DFT results

triclinic Ni$_3$(AsO$_4$)$_2$ in P$\bar{1}$ was studied in r2SCAN+U, where its cell volume per atom equals 10.8 A^3/atom. Experiment gives Ni3(AsO4)2 (Cmce) a volume of 10.51 Å³/atom (diffraction).